formula & space group & case & theory & remark & result & expt. \\
\hline
orthorhombic CaMgS2 & No. 63 & (0 0 1) facet, 8.2 Å slab & HISS & - & computed minimum direct band gap 4.660 eV & - \\
monoclinic Al5NAs4 & No. 8 & (0 1 0) facet, 3.8 Å slab & r²SCAN & - & computed minimum direct band gap 2.459 eV & - \\
monoclinic In3Ga2P4Sb & No. 8 & - & HSE06 & - & computed minimum direct band gap 1.067 eV & - \\
Li2TlAsI6 & - & (11-20) slab, thickness: approx. 11 Å, indexing: ordered cell, substitution: Br for outermost I & HSE12 & doubtful: a label or description may not fit the structure that was computed & computed minimum direct band gap 2.636 eV & - \\
Hf2S2SeTe & Pm & sheet, 1 layer & HSEsol & - & computed minimum direct band gap 0.611 eV & - \\
SnS & P4/nmm & (001) surface, 23.0 Å film & MVS & - & computed minimum direct band gap 0.889 eV & bulk SnS (alpha-SnS, orthorhombic Pnma): smallest direct gap 1.3 eV (single crystal, 300 K, spectroscopic ellipsometry) \\
SbAlTe3 & P21/m & (010) surface, 4.0 Å film & HSE06 & - & computed minimum direct band gap 2.366 eV & - \\
AgCd2GaO4 & I-42m & (100) surface, 10.2 Å film & HSE06 & - & computed minimum direct band gap 1.588 eV & - \\
Ba2SrSb2 & P-3m1 & (10-11) surface, 12.3 Å film & r²SCAN & - & computed minimum direct band gap 1.187 eV & - \\
monoclinic Sr2Cu2HfSe5 & No. 12 & (0 1 0) facet, 8.0 Å slab & HSE06 & - & computed minimum direct band gap 2.273 eV & - \\
PbI2 & P3m1 & sheet, 4 layers & HSE06 & - & computed minimum direct band gap 3.017 eV & PbI2 (R-3m): band gap 2.8 eV (film, 2 layers, scanning tunnelling spectroscopy) \\
PdSeO3 & C2/m & sheet, 3 layers & HISS & - & computed minimum direct band gap 3.325 eV; mh* (harmonic average over directions) 2.101 m0 & - \\
monoclinic Tl2ZrSe3 & No. 11 & - & r2SCAN+rVV10 & - & computed minimum direct band gap 0.815 eV & - \\
monoclinic AgCd2GaSe4 & No. 8 & (0 1 0) facet, 8.4 Å slab & PBEsol & - & computed minimum direct band gap 1.186 eV & bulk AgCd2GaSe4 (Pmn21): band gap 1.7 eV (293 K, optical absorption edge) \\
rhombohedral ordered MoSe1.75S0.25 & No. 160 & - & HSE06+D3 & - & computed minimum direct band gap 1.894 eV & - \\
TaTe4I & P-1 & - & rVV10 & - & computed minimum direct band gap 0.436 eV & - \\
monoclinic barium disilicide (BaSi2) & No. 12 & (0 1 0) facet, 8.3 Å slab & MS1 & doubtful: the gap is so narrow that the bands may be crossed or inverted & computed minimum direct band gap 0.122 eV & BaSi2 (Pnma): smallest direct gap 1.39 eV (film, 500 nm, 295 K, direct absorption edge from photocurrent spectrum) \\
monoclinic tantalum dioxide (TaO2) & No. 14 & (0 1 0) facet, 7.2 Å slab & r2SCAN+D3(BJ)-ATM & - & computed minimum direct band gap 0.771 eV & TaO2 (P42/mnm): band gap 0.3 eV (film, spectroscopic ellipsometry) \\
trigonal NaIrS2 & No. 164 & (10-10) facet, 12.6 Å slab & HSEsol & - & computed minimum direct band gap 1.262 eV & - \\
ZrPt2S2Se4 & Cm & sheet, 2 layers & optB88-vdW & - & computed minimum direct band gap 1.081 eV & - \\
trigonal MgCd2STe2 & No. 156 & (11-20) facet, 8.8 Å slab & HSE06 & - & computed minimum direct band gap 2.510 eV & - \\
tetragonal CdHg4S2Se3 & No. 119 & (1 0 0) facet, 8.5 Å slab & HSE06 & - & computed minimum direct band gap 1.452 eV & - \\
orthorhombic Cs2Cu2SSe & No. 38 & (0 1 0) facet, 10.7 Å slab & HSE12s & - & computed minimum direct band gap 2.065 eV & - \\
orthorhombic BiGaO3 & No. 62 & (0 0 1) facet, 10.8 Å slab & HSE06 & doubtful: the cells may differ in a second way, such as a distortion that only some of them made, so their differences needn't come from the stated change & computed minimum direct band gap 3.651 eV & - \\